Calculations on HfReSi (P6̄2m) (same cell size and shape as TaReSi) with HSE06 yield a calculated bandgap of 0.00 eV.
Calculations on Cr3Si-type Ti₃Pt (shear strain of +3% between the [001] and [110] directions) with PET-OMat-S (machine-learned potential) (remark: without LO-TO splitting) yield a top zone-centre optical mode of 328 cm-1.
Calculations on In5AlAs2Sb4 (P3m1) (-2% biaxial strain in the (0001) plane) with MACE-MPA-0 (machine-learned potential) yield a volume per atom of 31.8 Å^3/atom.
With HSE06, we obtain for Cs2BaSrBi2 (P-4m2) a largest normal-mode wavenumber at the simulation cell's Brillouin-zone center of 122.5 cm-1 and an excess enthalpy over a mechanical mixture of P4/nmm CsSrBi and P4/nmm CsBaBi of 6.729 meV per atom.
With MACE-MPA-0 (machine-learned potential), we obtain for NiCo3 (Pmmm) a formation enthalpy of 0.01 eV atom⁻¹.
Calculations on CsClF₆ (R3̄m) (uniaxially strained by -1% along [112̄0]) with PBEsol (remark: doubtful: two programs disagree under PBEsol) yield a volume per atom of 18.3 Å^3/atom.
With WC, we obtain for KRb₂TlCl₆ (R3̄) an electron band mass of 0.86 m0.
Calculations on ordered Cd₀.₂Zn₀.₈S (R3m) with revPBE0+SOC yield a calculated bandgap of 3.51 eV. Experiment gives Cd0.2Zn0.8S (alloy, F-43m) a band gap of 3.25 eV (film, 190 nm, optical absorption).
Calculations on Nb₃Mo₃IrAl (R3) with PBEsol yield a lowest ω_opt(Γ) (< 0 if imaginary) of 107.7 cm-1.
Calculations on YGa₂Si₂ (P3̄m1) with r²SCAN yield a DOS within ~0.2 eV of EF of 0.271 states/eV per atom, a ħω_p (directional average) of 4.820 eV, a ħω_p,ab of 5.476 eV, an unscreened plasma frequency along c of 3.115 eV, a direction-averaged ρλ of 19.30 10⁻¹⁶ Ω m² and a ρλ figure of merit for basal-plane transport of 15.28 10⁻¹⁶ Ω m².
With HSE06, we obtain for L12 PtPd₃ a calculated bandgap of 0.00 eV.
With PET-OMat-S (machine-learned potential), we obtain for HfZrCuZn (P4mm) (remark: without LO-TO splitting) a top zone-centre optical mode of 175 cm-1.
Calculations on GaAl3PBi3 (Cm) with HSE06 yield a volume per atom of 28.7 Å^3/atom.
With PBEsol, we obtain for NiRhF₆ (R3̄) (ε_biax = +2.4% in the (0001) plane) a volume per atom of 12.1 Å^3/atom.
With r²SCAN, we obtain for PtAgCu₂ (P4mm) a DOS within ~0.2 eV of EF of 0.315 states/eV per atom, an average Fermi velocity of 8.661 10⁵ m/s, a ħω_p (directional average) of 6.899 eV, a ħω_p,ab of 7.045 eV, an unscreened plasma frequency along c of 6.596 eV and a direction-averaged ρλ of 9.336 10⁻¹⁶ Ω m².
With r²SCAN, we obtain for GaSb (Pa-3) a volume per atom of 26.5 Å^3/atom.